Simulation summary

Within DFT (r2SCAN), GeBiSbS4 in I-4m2, No. 119 is found to have an atomic volume of 24.0 Å3/atom.
Within DFT (PBEsol), Al2FeLa3O9 in Cmmm, No. 65 ((001) biaxial strain, ε∥ = +4.5%, ε⊥ = 0) is found to have a mean nearest-neighbour (NN) spacing of 2.072 angstrom, a shortest Fe–neighbor distance in the first coordination shell of 1.881 angstrom and a longest center-to-vertex distance in the Fe coordination polyhedron of 2.048 angstrom.
PbCdBr4 in P2/m was studied in PBE0, where its calculated band gap equals 4.20 eV.
Hf4CP4 in I4/mmm (-1.2% biaxial strain in the (001) plane) was studied in DFT (PBE), where its atomic volume equals 23.5 Å3/atom.
Within DFT (r2SCAN), Os4EuSb12 in Im-3, No. 204 (remark: doubtful) is found to have a near-Fermi-level density of states (DOS, window half-width ≈ 0.4 eV) of 0.528 states/eV per atom and a DOS spin polarization near EF of 31.50 %.
Within r2SCAN+rVV10, GaInSe2 in P-3m1, No. 164 is found to have a lowest ω_opt(Γ) (< 0 if imaginary) of 14.68 cm^-1.
Pb3GeO4 in Cm, No. 8 was studied in rev-vdW-DF2, where its atomic volume equals 18.0 Å3/atom.
zinc-blende indium arsenide (biaxially strained by -4.5% in the (001) plane) was studied in DFT (PBEsol), where its density ρ equals 5.828 g/cm3, its mean nearest-neighbour (NN) spacing equals 2.604 angstrom, its shortest As–neighbor distance in the first coordination shell equals 2.604 angstrom, its longest center-to-vertex distance in the As coordination polyhedron equals 2.604 angstrom and its εzz (z normal to the (001) plane) equals 4.896 %. Experimentally, unstrained InAs (sphalerite, F-43m) has a density of 5.66 g/cm³.
Within PET-OMAD-S (machine-learned potential), 4H-SiC in P63mc (started as P63mc) is found to have a ΔE relative to R3m of 0.76 meV/atom.
Within PET-OMat-S (machine-learned potential), InCa3 in Fm-3m, No. 225 is found to have a lowest ω_opt(Γ) (< 0 if imaginary) of 78.97 cm^-1.
Within LDA (VWN), Ta4WC5 in I4/m (+4.5% uniaxial strain along [001], other dimensions held) is found to have a near-Fermi-level density of states (DOS, window half-width ≈ 0.2 eV) of 0.379 states/eV per atom.
Al2TeSe in R3m was studied in HSE06@PBE, where its calculated band gap equals 1.54 eV.
LiTaF3 in P63/mmc (-1.6% uniaxial strain along [1-100]) was studied in DFT (PBEsol), where its unit-cell parameter a equals 5.425 angstrom, its cell length c equals 6.604 angstrom, its density ρ equals 4.761 g/cm3, its mean nearest-neighbour (NN) spacing equals 1.873 angstrom, its shortest Li–neighbor distance in the first coordination shell equals 1.809 angstrom and its longest center-to-vertex distance in the Li coordination polyhedron equals 1.811 angstrom.
Within DFT (PBE), Ni16Sc6Si7 G-phase is found to have a largest atomic spin magnetic moment of 0.000 Bohr magnetons.
NbV2MoS6 in R3 was studied in DFT (PBEsol), where its net magnetic moment μ equals 0.05 μ_B/atom.
HfZr3N4 in Cmmm (+1.6% biaxial strain in the (010) plane) was studied in vdW-DF-cx, where its near-Fermi-level density of states (DOS, window half-width ≈ 0.2 eV) equals 0.349 states/eV per atom.
Within DFT (PBEsol), SrBaCl4 in P4/mmm, No. 123 is found to have a single-crystal elastic constant C33 of 64.45 GPa, a single-crystal elastic constant C44 of 9.73 GPa, a Hill-averaged Poisson ratio of 0.332, an aggregate compressional wave velocity VP of 3.964 km s⁻¹, an isotropic aggregate VS of 1.989 km s⁻¹ and a Debye temperature from elastic constants of 214.2 K.
PbSi7C8 in P3m1, No. 156 (uniaxial strain ε = -3% along [0001]) was studied in DFT (PBE), where its mean transverse strain ε_trans equals 0.372 %.
Within SevenNet-l3i5 (machine-learned potential), ReTe2 (rhenium ditelluride) in Pa-3, No. 205 (remark: doubtful: it includes the strain energy of another functional's geometry) is found to have an energy relative to the 2H phase of -22.35 meV/atom.
Sn3GeSi in R3m, No. 160 (biaxially strained by -1% in the (0001) plane) was studied in DFT (PBE), where its average in-plane normal stress (+ tensile, − compressive) equals -0.999 GPa.
VTlNa4O4 in Pmmn, No. 59 was studied in PBE+U, where its atomic volume equals 16.9 Å3/atom.
Within DFT (PBEsol), NaNiF3 in Pm-3m, No. 221 (in the unit cell of NiHgF3) is found to have a mean nearest-neighbour (NN) spacing of 2.166 angstrom and a ⟨dNN⟩ (Na site, 12-fold coordination) of 2.829 angstrom.
Within DFT (PBEsol), ScLuAl2O6 in R3 (on the lattice of ScGaAl2O6) is found to have an electron band mass of 2.50 m₀.
Within DFT (r2SCAN), Hf3Ti4N7 in C2/m is found to have a calculated band gap of 0.00 eV.
WPb3O5BrCl in Cmcm, No. 63 (biaxially strained by -2% in the (010) plane) was studied in DFT (PBE), where its hole effective mass (harmonic mean over directions) equals 0.840 m₀, its strain energy per atom equals 4.279 meV/atom and its average in-plane normal stress (+ tensile, − compressive) equals -1.728 GPa.
wurtzite SiGe in P63mc, No. 186 was studied in vdW-DF-cx, where its atomic volume equals 21.7 Å3/atom.
SbNiS3 in C2/m was studied in DFT-LDA, where its ΔHf equals -0.24 eV per atom.
Within WC, LaYO3 in P3m1 is found to have a calculated band gap of 3.94 eV.
Within SevenNet-0 (machine-learned potential), Os2ThSi2 in I4/mmm, No. 139 (uniaxial strain ε = -1.5% along [001]) is found to have an atomic volume of 17.5 Å3/atom.
Co2VGe in Fm-3m, No. 225 (under 12 GPa) was studied in DFT (PBEsol), where its atomic volume equals 11.0 Å3/atom.
ScPb2NbO6 in Pmm2 (-3% biaxial strain in the (010) plane) was studied in DFT (PBE), where its calculated minimum direct energy gap equals 2.457 eV. As measured, unstrained ScPb2NbO6 (alloy, Pm-3m) has a band gap of 3.2 eV (optical absorption edge).
HgCdO2 in P4/mmm, No. 123 (uniaxial strain ε = +0.75% along [100]) was studied in DFT (PBE), where its atomic volume equals 14.2 Å3/atom. As measured, unstrained HgCdO2 (C2/m) has a volume of 15.04 Å³/atom (diffraction).